Computed values

r2SCAN gives monoclinic BaCaZnGa2SnO8 (space group Pc) a net spin moment of 0.0 Bohr magnetons per atom.
r2SCAN+rVV10 gives trigonal NaPtIr2Te6 (space group P-31m) a calculated band gap of 0.0 eV.
r2SCAN predicts that Lu3Bi5O12 (space group I-43m) has a net spin moment of 0.0 Bohr magnetons per atom.
r2SCAN gives trigonal Ho4Si2As3 (space group P-3m1) a rigidity modulus of 52 GPa and a Young's modulus of 129 GPa.
r2SCAN predicts that the (11-20) surface of AuGa31As8P24 (space group R3m) has a specific surface energy of 0.8 J m⁻².
r2SCAN gives tetragonal Y9Hf2N13 (space group P4/mmm) a theoretical density of 6.46 g cm⁻³, an energy relative to competing phases of 127 meV per atom, a cohesive energy per atom of 6.38 eV/atom and an electronic density of states at the Fermi level N(E_F) of 0.15 per eV per atom.
r2SCAN+rVV10 predicts that monoclinic TlGa3(BO3)4 (space group P21/c) has a rigidity modulus of 90 GPa and a Young's modulus of 233 GPa.
r2SCAN predicts that tetragonal MgCdZn2Te4 (space group I-42m) has a theoretical density of 5.11 g cm⁻³, an energy relative to competing phases of 15 meV per atom and a cohesive energy per atom of 2.52 eV/atom.
r2SCAN predicts that orthorhombic Nb3Co2Au3 (space group Pmma) has a largest local moment of 1.50 Bohr magnetons, a saturation magnetization of 0.00 T and a magnitude of the spin polarization at the Fermi level of 0.00 %.
HSE06 gives tetragonal CdBeSe2 (space group I-42d) an average volume per atom of 22 Å3/atom.
r2SCAN gives hexagonal Ca2PtO4 (space group P-62m) a net spin moment of 0.0 Bohr magnetons per atom.
GW (G₀W₀@r2SCAN) predicts that orthorhombic ZnGeN2 (space group Pna21) (start: r²SCAN) has a calculated band gap of 3.5 eV. Experiment gives it a band gap of 3.4 eV (beta-NaFeO2-type orthorhombic, powder, UV-vis diffuse reflectance).